Within DFT (PBEsol), N substituting for O (1-fold site) in Zn4SnSiO8 (F-43m) (1 in 32) is found to have a total spin moment per cell of 1 μ_B and a maximum local spin moment of 0.318 μ_B. Within DFT (r2SCAN), fcc Pd is found to have a V/N of 15.0 Å3/atom. As measured, Pd (Fm-3m) has a volume of 14.71 Å³/atom (diffraction). demicheleite-(I) (BiSI) was studied in HSE06@PBE, where its calculated minimum vertical band gap equals 2.468 eV. Experiment gives it a smallest direct gap of 1.63 eV (room-temperature photoluminescence peak). A film, in (111) orientation, of MgZr₃ (about 10 Å thick, with Ti for the outermost Mg) was studied in DFT (PBEsol), where its work function equals 4.28 eV. Within PBE+D3(BJ), β-BiI is found to have a calculated widest band gap in the vicinity of the Fermi level of 0.569 eV and a calculated energy gap between occupied and unoccupied states of 0.569 eV. When it is measured, the band gap is 0.12 eV (at 316 K, by angle-resolved photoemission, on a single crystal). The (100) facet of tetragonal YOCl (P4/nmm, #129) (3.9 Å film) was studied in DFT (PBE), where its electron affinity equals 2.28 eV. Within PBE+D2, a neutral vacancy on the Sb sublattice (V_Sb) (site 2 of 2) in GeSb₂Se₄ (R3m, #160) (28-atom cell, from the pure elements) (remark: doubtful: it includes the strain energy of another functional's geometry) is found to have a defect formation enthalpy ΔHf of 1.05 eV. An isolated sheet of 3R-MoTe₂ (R3m, #160) (3 layers) was studied in DFT (LDA) (remark: doubtful), where its ionization potential (IP) equals 4.97 eV. Measurements on MoTe2 (P63/mmc) find an ionisation energy of 4.9 eV ((0001) face, photoemission). Within DFT (r2SCAN), L12 Ag₃Au (Pm3̄m, #221) is found to have a V/N of 17.3 Å3/atom. The (001) surface of rock-salt YAs (Fm-3m) (23.0 Å film) was studied in WC, where its average DOS within approximately ±0.2 eV of the Fermi level equals 0.105 states/eV per atom. ordered Sn₀.₅Ge₀.₅O₂ (Cmmm, #65) was studied in DFT (PBEsol), where its ΔHf equals -1.74 eV atom⁻¹. A (001) film of Au2Al (about 9 Å thick) was studied in DFT (PBE), where its work function equals 4.72 eV. The (010) facet of TiNbSi₄ (Amm2, #38) (3.5 Å film) was studied in RPBE (remark: doubtful: it includes the strain energy of another functional's geometry), where its surface energy γ equals 1.83 J/m2. Hg4TeS3 (P-43m) was studied in PBEsol+D3(BJ), where its ΔHf equals -0.18 eV atom⁻¹. SnO (Pmn21) was studied in rVV10, where its calculated minimum vertical band gap equals 2.074 eV. Measurements on SnO (P4/nmm) find a smallest direct gap of 2.5 eV. Within DFT (r2SCAN), Zn on the Al site (Zn_Al) in WZ AlAs (1 in 18) (remark: doubtful) is found to have a substitution energy E_sub of 1.39 eV. The (001) facet of WMo₆ (C2/m, #12) (15.7 Å film) was studied in EAM (force field), where its surface energy γ equals 2.59 J/m2. ZrGeSi₄N₈ (Pm, #6) was studied in PET-OMat-S (machine-learned potential), where its V/N equals 12.0 Å3/atom. Within PBE+D3(BJ), an isolated sheet of Sb₂Se₃ (Pnma, #62) (1 layer) is found to have an electron affinity of 4.35 eV. Experiment gives Sb2Se3 (Pnma) an electron affinity of 4.15 eV. Within MACE-MPA-0 (machine-learned potential), the (001) surface of AuSn2 (I4/mmm) (19.4 Å film) is found to have a surface energy γ of 0.28 J/m2. Within DFT (PBEsol), the (111) facet of PtCu₃ (Pm3̄m, #221) (6.5 Å film) (remark: doubtful) is found to have an average DOS within approximately ±0.2 eV of the Fermi level of 0.356 states/eV per atom. The (010) facet of Ta₂O₅ (Cmmm, #65) (6.6 Å film) was studied in BLYP, where its surface energy γ equals 0.56 J/m2. Within DFT (PBEsol), TiSiO₄ (P2/c, #13) is found to have a unit-cell parameter a of 5.159 Å, a b of 5.176 Å, a c of 5.126 Å and a conventional unit cell angle β of 119.6 degrees. Within DFT (PBE), Hg substituting for Ga in Al3GaO6 (R3) (1 in 4) is found to have a total spin moment per cell of 0.998 μ_B and a maximum local spin moment of 0.162 μ_B. The (010) surface of Ti2HfCN2 (Imm2) (6.5 Å film) was studied in DFT (PBE) (remark: doubtful: it includes the strain energy of another functional's geometry), where its surface energy γ equals 1.46 J/m2. Within rev-vdW-DF2, an isolated sheet of ordered GeS₀.₅Se₀.₅ (Pmc2₁, #26) (2 layers) (remark: doubtful) is found to have an ionization potential (IP) of 4.76 eV. In the lab, GeS0.5Se0.5 (alloy, Pnma) shows an ionisation energy of 5.6 eV (XPS). A neutral Al vacancy (site 2 of 2) in AlGaN2 (P3m1) (32-atom cell, from the pure elements) was studied in RPBE (remark: doubtful: it includes the strain energy of another functional's geometry), where its defect formation enthalpy ΔHf equals 8.64 eV. Within DFT (r2SCAN), an isolated sheet of Mg₂ZnCl₆ is found to have a unit-cell parameter a of 3.600 Å, a b of 18.69 Å, a mean NN distance of 2.480 Å, a vertical distance between the top and bottom atoms of 2.747 Å and an average distance between Zn and its 6 nearest neighbours of 2.471 Å. A neutral native In interstitial (Inᵢ) in ordered In₁.₅Ga₀.₅S₃ (R3, #146) (30-atom cell) was studied in DFT (PBEsol), where its greatest distance moved by any host atom equals 0.586 Å. Within PET-MAD-S 1.6 (machine-learned potential), the (100) surface of Si3CGe2 (Imm2) (7.3 Å film) is found to have a surface energy γ of 1.20 J/m2. Bi substituting for Mg in MgZn3O4 (P3m1) (1 in 4) was studied in DFT (r2SCAN), where its calculated widest band gap in the vicinity of the Fermi level equals 1.655 eV and its calculated energy gap between occupied and unoccupied states equals 0.000 eV. Experiment gives Mg0.25Zn0.75O (alloy, wurtzite, P63mc) a band gap of 3.8 eV (film, 300 K, optical absorption). A neutral vacancy on the Sn sublattice (V_Sn) in ordered Sn₀.₅Si₀.₅O₂ (Cmmm, #65) (under +2% of biaxial strain in the (001) plane ({001} on the underlying tetragonal axes), 24-atom cell) was studied in DFT (PBEsol) (remark: doubtful: the moment doesn't fit the electron count, so bands are partly filled on this k-mesh), where its calculated widest band gap in the vicinity of the Fermi level equals 1.605 eV and its calculated energy gap between occupied and unoccupied states equals 0.000 eV.